{"formula": "CrMn₂GaN", "sg": "Pmm2, No. 25", "case": "Ti-on-Cr substitution (site 2 of 2), 25% Ti", "xc": "DFT-PBE", "D(E) averaged from about 0.4 eV below to about 0.4 eV above EF [states/eV per atom]": 0.846, "degree of spin polarisation around EF [%]": -1.47, "total magnetization of the cell [μB]": 10.37, "largest local magnetic moment (spin contribution) [μB]": 1.355}
{"formula": "strontium sulphite (SrSO₃)", "sg": "P2₁/m, No. 11", "case": "B-on-S substitution, 1 in 6", "xc": "DFT-PBEsol", "lattice parameter a [Å]": 4.371, "lattice parameter b [Å]": 5.253, "lattice constant c [Å]": 6.300, "mean distance between the dopant and its 3 nearest neighbours [Å]": 1.371, "relative variation of the volume per atom [%]": -0.154}
{"formula": "Cd2HgS2Te", "sg": "P3m1", "case": "(11-20) surface, 8.6 Å film", "xc": "PW91", "ionisation energy [eV]": 5.58}
{"formula": "Ge₂Sb₂Se₅", "case": "atomically thin sheet", "xc": "DFT (r2SCAN)", "conduction band minimum below the vacuum level [eV]": 4.57}
{"formula": "Cd2SeTe", "sg": "P3m1", "case": "(11-20) surface, 4.5 Å film", "xc": "PBE+D3", "calculated smallest valence-to-conduction band gap at the same k-point [eV]": 2.136}
{"formula": "CsCl-type RuSi", "sg": "Pm-3m", "xc": "DFT-PBEsol", "lattice parameter a [Å]": 2.911, "calculated density [g/cm³]": 8.698, "average nearest-neighbour interatomic distance [Å]": 2.521, "separation of the closest pair of atoms [Å]": 2.521, "lab value": "a = 2.9 Å (α, CsCl type), density 8.5 g/cm³ (β, B2)"}
{"formula": "dicadmium stannate (Cd₂SnO₄)", "case": "(010) slab, about 10 Å thick, with Zn for the outermost Cd", "xc": "DFT-PBE", "conduction band minimum below the vacuum level [eV]": 5.86}
{"formula": "GaAlN2", "sg": "P3m1", "case": "(11-20) surface, 6.3 Å film", "xc": "PBE+D4", "conduction band minimum below the vacuum level [eV]": 3.54}
{"formula": "InAlN2", "sg": "P3m1", "case": "(11-20) surface, 6.7 Å film", "xc": "DFT-PBE", "surface energy [J/m²]": 1.33}
{"formula": "BiSb₃Se₆", "case": "atomically thin sheet", "xc": "DFT-PBEsol", "conduction band minimum below the vacuum level [eV]": 4.98}
{"formula": "1T-hafnium(IV) sulfide", "sg": "P-3m1, No. 164", "case": "neutral interstitial H, under +3% of biaxial strain in the (0001) plane, 27-atom cell", "xc": "HSE03", "calculated max. energy gap near EF [eV]": 1.383, "calculated gap between the highest occupied and lowest unoccupied levels [eV]": 0.284, "largest local magnetic moment (spin contribution) [μB]": 0.112, "lab value": "undoped HfS2 (P-3m1): band gap 1.96 eV (indirect)"}
{"formula": "Mg₃NiF₈", "sg": "P2/m, No. 10", "xc": "MS2", "remark": "doubtful", "calculated max. energy gap near EF [eV]": 3.435}
{"formula": "TaNbC₂", "sg": "P4/mmm, No. 123", "xc": "DFT-PBEsol", "volume [Å³ per atom]": 11.0}
{"formula": "YSc₂InN₄", "sg": "I4/mmm, No. 139", "case": "(100) face, 7.0 Å film", "xc": "DFT-PBEsol", "conduction band minimum below the vacuum level [eV]": 2.82}
{"formula": "beta-hafnium nitride iodide", "case": "atomically thin sheet, 1 layer", "xc": "DFT (r2SCAN)", "conduction band minimum below the vacuum level [eV]": 4.02}
{"formula": "LiInTa₂N₄", "sg": "F222, No. 22", "xc": "DFT-PBE", "D(E) averaged from about 0.4 eV below to about 0.4 eV above EF [states/eV per atom]": 0.271}
{"formula": "SnSi₂Ge₃", "sg": "P3m1, No. 156", "case": "(11-20) face, 6.1 Å film, hydrogen-capped", "xc": "DFT (r2SCAN)", "ionisation energy [eV]": 4.83}
{"formula": "Ta2O5", "sg": "Cmmm", "case": "N substituting for O (site 3 of 3), 10% N", "xc": "HSE06@PBE", "remark": "doubtful", "calculated max. energy gap near EF [eV]": 2.416, "lab value": "undoped Ta2O5 (phase not stated): band gap 4.2 eV (300 K)"}
{"formula": "MgHg₂N₂", "sg": "P-3m1, No. 164", "case": "neutral Hg vacancy defect, 35-atom cell, from the pure elements", "xc": "PBE+D3", "remark": "doubtful: it includes the strain energy of another functional's geometry", "ΔEf [eV]": 0.87}
{"formula": "CdZnSe₂", "sg": "R3m, No. 160", "case": "neutral interstitial Cd, 28-atom cell", "xc": "rev-vdW-DF2", "calculated max. energy gap near EF [eV]": 0.619, "calculated gap between the highest occupied and lowest unoccupied levels [eV]": 0.619, "lab value": "undoped CdZnSe2 (alloy, F-43m): band gap 2.1 eV (experimental value quoted from Adachi's 2009 compilation)"}
{"formula": "Ta2NbGe6", "sg": "C222", "case": "W substituting for Ta, 1 in 8", "xc": "DFT (r2SCAN)", "D(E) averaged from about 0.4 eV below to about 0.4 eV above EF [states/eV per atom]": 0.314}
{"formula": "Pb2SnSeTe2", "sg": "Imm2", "xc": "PET-OMat-S (machine-learned potential)", "ΔEf [eV atom⁻¹]": -0.41}
{"formula": "AuAsO4", "sg": "C2/c", "case": "neutral Li interstitial, 36-atom cell", "xc": "DFT-PBE", "displacement d_max of the most displaced host atom [Å]": 0.251}
{"formula": "rubidium hexabromotellurate(IV) (Rb₂TeBr₆)", "sg": "Fm-3m, No. 225", "xc": "DFT (LDA)", "calculated Eg [eV]": 1.58, "lab value": "optical gap 2.07 eV (powder, UV-visible absorption edge)"}
{"formula": "TaNb", "sg": "P2₁/m, No. 11", "case": "(100) face, 8.4 Å film", "xc": "DFT-PBEsol", "D(E) averaged from about 0.2 eV below to about 0.2 eV above EF [states/eV per atom]": 1.258}
{"formula": "Hf2Si", "case": "(101) film, about 10 Å thick, with Ge for the outermost Si", "xc": "DFT-PBE", "vacuum work function [eV]": 3.15}
{"formula": "hcp yttrium", "case": "(11-20) face, 10.8 Å film", "xc": "MEAM (force field)", "surface energy [J/m²]": 1.59}
{"formula": "PdPtTa₄S₄Se₈", "case": "atomically thin sheet", "xc": "DFT-PBE", "mixing energy relative to isostructural PdTa₂S₂Se₄ and PtTa₂S₂Se₄ sheets [meV atom⁻¹]": -0.450}
{"formula": "hafnium(IV) silicate (HfSiO₄)", "sg": "F-43m, No. 216", "case": "(110) face, 11.7 Å film", "xc": "DFT-PBE", "average nearest-neighbour interatomic distance [Å]": 1.688, "film thickness t from the outermost nuclear positions [Å]": 11.07, "separation of the closest pair of atoms [Å]": 1.559}
{"formula": "GaAl₃O₆", "sg": "R-3, No. 148", "case": "(11-20) face, 9.8 Å film", "xc": "hybrid DFT (HSE06)", "ionisation energy [eV]": 8.96}
{"formula": "CoNiCu", "sg": "P3m1, No. 156", "xc": "DFT-PBEsol", "net magnetization [μB/atom]": 0.69}
{"formula": "Y2In", "sg": "P63/mmc", "case": "(10-10) surface, 18.5 Å film", "xc": "DFT-PBEsol", "vacuum work function [eV]": 3.55}